With the learned potential PET-OMATPES, at its own relaxed structure and not DFT's, we obtain for Hf4Cr3Re5 in P6_3/mmc a volume V after geometry optimisation with a machine-learned force field of 16.29 Å^3/atom, an E_f (MLIP energies, MLIP-relaxed geometries) of -0.353 eV per atom and a ML-potential decomposition energy (negative if stable, all structures relaxed with the same potential) of 34 meV atom⁻¹.
With the learned potential PET-OMATPES, at its own relaxed structure and not DFT's, we obtain for MnWO4 in I41md a volume V after geometry optimisation with a machine-learned force field of 11.38 Å^3/atom, an E_f (MLIP energies, MLIP-relaxed geometries) of -2.206 eV per atom and a ML-potential decomposition energy (negative if stable, all structures relaxed with the same potential) of 77 meV atom⁻¹. As measured, MnWO4 (P2/c) has a volume of 11.50 Å³/atom (diffraction). As measured, MnWO4 (monoclinic, P2/c) has a formation enthalpy of -1305 kJ/mol, or -2.254 eV/atom (298 K).
With the learned potential PET-OMATPES, at its own relaxed structure and not DFT's, we obtain for NaMnSbF6 in P-1 a volume V after geometry optimisation with a machine-learned force field of 16.02 Å^3/atom, an E_f (MLIP energies, MLIP-relaxed geometries) of -2.747 eV per atom and a ML-potential decomposition energy (negative if stable, all structures relaxed with the same potential) of 45 meV atom⁻¹.
Calculations on LiPdGe in P4/nmm with the learned potential PET-MAD, at its own relaxed structure and not DFT's yield a volume V after geometry optimisation with a machine-learned force field of 17.09 Å^3/atom, an E_f (MLIP energies, MLIP-relaxed geometries) of -0.461 eV per atom and a ML-potential decomposition energy (negative if stable, all structures relaxed with the same potential) of 84 meV atom⁻¹.
With the learned potential PET-OMATPES, at its own relaxed structure and not DFT's, we obtain for K2Na2Lu3FeO8 in C2/m a volume V after geometry optimisation with a machine-learned force field of 13.37 Å^3/atom, an E_f (MLIP energies, MLIP-relaxed geometries) of -2.751 eV per atom and a ML-potential decomposition energy (negative if stable, all structures relaxed with the same potential) of 51 meV atom⁻¹.
With the learned potential PET-OMATPES, at its own relaxed structure and not DFT's, we obtain for Gd9O3N7 in R3m a volume V after geometry optimisation with a machine-learned force field of 15.24 Å^3/atom, an E_f (MLIP energies, MLIP-relaxed geometries) of -2.273 eV per atom and a ML-potential decomposition energy (negative if stable, all structures relaxed with the same potential) of 38 meV atom⁻¹.
Calculations on CsAuUNTe in P4/nmm with the learned potential PET-OMATPES, at its own relaxed structure and not DFT's yield a volume V after geometry optimisation with a machine-learned force field of 26.75 Å^3/atom, an E_f (MLIP energies, MLIP-relaxed geometries) of -1.181 eV per atom and a ML-potential decomposition energy (negative if stable, all structures relaxed with the same potential) of 49 meV atom⁻¹.
With the learned potential PET-MAD, at its own relaxed structure and not DFT's, we obtain for LaMg2RuO6 in C2/m a volume V after geometry optimisation with a machine-learned force field of 13.21 Å^3/atom, an E_f (MLIP energies, MLIP-relaxed geometries) of -2.383 eV per atom and a ML-potential decomposition energy (negative if stable, all structures relaxed with the same potential) of 141 meV atom⁻¹.